Computed values

Crystal; Symmetry; Case; Functional; Volume [Å³ per atom]; experiment
tetragonal Hf3NbO8; I-42m, #121; -; MACE-MPA-0 (machine-learned potential); 11.2; -
Al2S3; R-3c; -3% biaxial strain in the (0001) plane; DFT (PBE); 16.8; -
orthorhombic Pb2SbNbO6; Pmm2, #25; -; DFT (PBEsol); 16.0; -
monoclinic GeSi4; Cm, #8; -; GFN1-xTB (tight binding); 22.4; -
rhombohedral Co2Ni2Cu; R3m, #160; (0001)-plane biaxial strain: -0.75%; EAM (force field); 11.1; -
Ta2O5; Cmmm; -; MACE-MPA-0 (machine-learned potential); 14.2; Ta2O5 (Pmmm): volume = 12.73 Å³/atom (diffraction)
TiSn3S8; Cmmm; at 1.5 GPa; DFT (PBEsol); 20.8; -
AlNbMo2; Fm-3m; -; DFT (PBE); 16.1; -
orthorhombic V2S5; Cmmm, #65; starting from the P2/m structure; DFT-LDA; 20.5; -
monoclinic Zn4SSe3; Pm, #6; -; DFT (PBEsol); 21.6; -
AuInSn2; P-6m2; -; WC; 25.4; -
trigonal CdZnS2; P3m1, #156; -; PBE+D3(BJ); 22.5; -
Cs2PbO3; Cmcm; +2% biaxial strain in the (001) plane; MACE-MPA-0+D3(BJ) (machine-learned potential); 23.4; -
orthorhombic Co3NiSi8; Pmmm, #47; -; GFN1-xTB (tight binding); 13.9; -
tetragonal CdZnTe2; I-42d, #122; -; PET-MAD-S 1.6 (machine-learned potential); 31.7; -
orthorhombic Sr2PdAu3Ge4; Ibam, #72; Ibam chemical order, 25% hetero-pairs; PET-OMat-S (machine-learned potential); 21.7; -
tetragonal Sr3HfTi2O9; P4/mmm, #123; (110)-plane biaxial strain: +0.8%; MACE-MPA-0+D3(BJ) (machine-learned potential); 12.9; -
InAl7P5As3; Cm; -; DFT (PBE); 22.5; -
InGa4AlAs6; P3m1; -; PET-OMat-S (machine-learned potential); 24.7; -
monoclinic W4S7Se; Pm, #6; -; GFN1-xTB (tight binding); 17.3; -
monoclinic LiMnMo2O8; C2/c, #15; -; PBE+U; 11.3; -
cubic La3GdPt4Bi4; P-43m, #215; uniaxial strain ∥ [001]: +1.5%; DFT (PBE); 27.9; -
NaCl-type CaTe; -; -; DFT (PBEsol); 31.8; volume = 31.93 Å³/atom (diffraction)
MgZr2O5; Cmcm; -1.5% biaxial strain in the (001) plane; DFT (PBEsol); 13.1; -